| Crystal | Space group | experiment | Method | Calculated band gap Eg [eV] |
|---|---|---|---|---|
| VTaLi4O6 | C2, monoclinic | - | hybrid DFT (HSE06) | 2.93 |
| KSnO5P | Pna21, orthorhombic | - | hybrid DFT (HSE06) | 5.19 |
| C4H8ClF2NO2 | P21/c, monoclinic | - | hybrid DFT (HSE06) | 6.22 |
| TiBaKF6 | C2/c, monoclinic | - | r²SCAN+U | 2.00 |
| Li5VCl8 | Cmmm | - | r²SCAN+U | 1.70 |
| CoFr3F6 | P-1, triclinic | - | hybrid DFT (HSE06) | 4.18 |
| InAu14Mn | Amm2, orthorhombic | - | DFT (r2SCAN) | 0.00 |
| BeBa2As2 | Ibam, orthorhombic | - | hybrid DFT (HSE06) | 1.06 |
| IrCo5Ti6 | Immm, orthorhombic | - | DFT (r2SCAN) | 0.00 |
| CaPd2Zn9 | P6/mmm | - | DFT (r2SCAN) | 0.00 |
| NbMgLaCaO6 | Cm, monoclinic | - | hybrid DFT (HSE06) | 5.17 |
| Al2Mg2CaN4 | Cm, monoclinic | - | hybrid DFT (HSE06) | 3.40 |
| LuO(NO3) | Aem2 | - | hybrid DFT (HSE06) | 4.48 |
| CoMg6CuO8 | P4/mmm, tetragonal | - | hybrid DFT (HSE06) | 0.96 |
| BiLiKCs | R3m, rhombohedral | - | hybrid DFT (HSE06) | 0.47 |
| HfZr2As3 | Immm | - | DFT (r2SCAN) | 0.00 |
| BaPt2S3 | P41212 | - | hybrid DFT (HSE06) | 2.07 |
| kotulskite (palladium monotelluride) | - | band gap = 0 eV (a metal, no gap) | hybrid DFT (HSE06) | 0.00 |
| Pb3Zr5Ge | P63/mcm, hexagonal | - | DFT (r2SCAN) | 0.00 |
| Na6VBr8 | Fm-3m | - | hybrid DFT (HSE06) | 4.13 |
| LaVO2(IO3)4·H2O | P21 | - | hybrid DFT (HSE06) | 4.30 |
| Ir2FeCa2 | Immm, orthorhombic | - | hybrid DFT (HSE06) | 0.00 |
| Pa3PbRb4O12 | Im-3m, cubic | - | hybrid DFT (HSE06) | 0.00 |
| In2Ag3SbSe6 | P-3m1, trigonal | - | hybrid DFT (HSE06) | 0.00 |
| NiCu2K3F9 | P-3m1, trigonal | - | hybrid DFT (HSE06) | 3.05 |
| WSeS | P-6m2 | WSeS (P3m1): optical gap = 1.89 eV (film, 1 layer, 4 K, reflectance contrast and photoluminescence) | hybrid DFT (HSE06) | 1.18 |
| Bi2O2F6 | P21/c, monoclinic | - | DFT (r2SCAN) | 2.85 |
| TcHg2Br8 | C2/m, monoclinic | - | hybrid DFT (HSE06) | 2.14 |
| Li3Sc2PaS6 | C2/m | - | hybrid DFT (HSE06) | 0.00 |
| GaFe2CrN | C2/m, monoclinic | - | DFT (r2SCAN) | 0.00 |
| BaLa4S6 | Cmcm | - | r²SCAN+rVV10 | 0.00 |
| PdCu3Tl2F12 | C2, monoclinic | - | DFT (r2SCAN) | 1.16 |